## hafnium titanate (Cm)
PW91 results
remark: doubtful
CBM effective mass: 6.26 m₀

## GeIn2S2Te2 (I-4m2)
DFT (LDA) results
remark: doubtful: it includes the strain energy of another functional's geometry
heat of formation: -0.24 eV atom⁻¹

## VTiGe2 (Pmm2), +0.75% shear strain between [001] and [010]
DFT-PBE results
DOS within ~0.2 eV of E_F: 0.670 states/eV per atom
average Fermi velocity: 3.904 10⁵ m/s
total energy per atom referenced to zero strain: 0.259 meV atom⁻¹
stress in shear: 0.722 GPa

## Si6GeSn5 (P3m1), -2% biaxial strain in the (0001) plane
DFT-PBE results
lattice strain perpendicular to the (0001) planes: 0.707 %

## SnMo2CGe2 (P3m1)
rev-vdW-DF2 results
DOS within ~0.2 eV of E_F: 0.773 states/eV per atom

## zirconium disulfide, two-dimensional (2D) nanosheet, +1.5% uniaxial strain along a shortest lattice vector
DFT-PBE results
total energy per atom referenced to zero strain: 1.852 meV atom⁻¹
uniaxial membrane stress (negative in compression): 1.041 N/m

## Sc2PbTe4 (Pnma)
DFT-PBE results
heat of formation: -0.96 eV atom⁻¹

## Pt2CoPdSi8 (R-3m)
MACE-MPA-0 (machine-learned potential) results
heat of formation: -0.36 eV atom⁻¹

## cubic cadmium sulfide (F-43m)
DFT-PBE results
calculated band gap: 1.04 eV
experiment: band gap 2.42 eV (sphalerite, 298 K)

## NbTaN2 (Pmmn)
SevenNet-l3i5 (machine-learned potential) results
volume: 10.9 Å³/atom

## fcc Ir (Fm-3m)
DFT-PBEsol results
bulk modulus B: 391 GPa
experiment: bulk modulus 360 GPa (fcc, 300 K, synchrotron powder XRD in diamond-anvil cell)

## PdPt3 (R-3m)
DFT-PBEsol results
heat of formation: -0.02 eV atom⁻¹

## CdCo2O3 (I-4m2)
MACE-MPA-0 (machine-learned potential) results
remark: not the ground state
G_VRH: 24.87 GPa
E_VRH: 69.81 GPa
stiffness matrix element C11: 176.3 GPa
stiffness matrix element C12: 72.60 GPa
stiffness matrix element C13: 109.1 GPa
stiffness matrix element C33: 150.8 GPa

## ice VIII (water), +5.4% shear strain between [110] and [001]
PBE+D3(BJ) results
hole effective mass (harmonic mean over directions): 3.506 m₀
total energy per atom referenced to zero strain: 0.830 meV atom⁻¹
stress in shear: 0.789 GPa

## Zr2BiLiO6 (R3)
SevenNet-0 (machine-learned potential) results
bulk modulus B: 87 GPa

## Zn4CdSSe4 (Imm2)
HSEsol results
calculated direct band gap: 2.165 eV

## AlYSc2O6 (R3), on the lattice of Sc2InAlO6
DFT-PBEsol results
calculated direct band gap: 4.467 eV

## boron subphosphide (R-3m), +1% biaxial strain in the (10-10) plane
revPBE results
calculated band gap: 2.49 eV
experiment: unstrained B6P (rhombohedral, R-3m): band gap 3.4 eV (298 K, indirect)

## Al2RuBiO6 (R3)
DFT-PBE results
DOS within ~0.2 eV of E_F: 0.447 states/eV per atom
degree of spin polarisation around E_F: -97.36 %
maximum site-projected spin moment: 0.762 μB

## Zn3CdO4 (R3m)
DFT-r2SCAN results
hole effective mass (harmonic mean over directions): 0.415 m₀

## delafossite AlAuO2 (R-3m)
DFT-r2SCAN results
calculated direct band gap: 2.310 eV

## iron orthosilicate olivine
PBE+U results
a: 10.62 angstrom
length of lattice vector b: 6.162 angstrom
cell length c: 4.885 angstrom
experiment: a = 10.488, b = 6.094, c = 4.822 Å (diffraction, on the paper's own axes)

## tantalum (Im-3m)
DFT-r2SCAN results
DOS within ~0.2 eV of E_F: 1.263 states/eV per atom
average Fermi velocity: 6.131 10⁵ m/s

## γ-triphosphorus pentanitride (Imm2), at 4 GPa
rev-vdW-DF2 results
volume: 9.1 Å³/atom
experiment: P3N5 (Imm2) at ambient pressure: volume 9.25 Å³/atom (diffraction)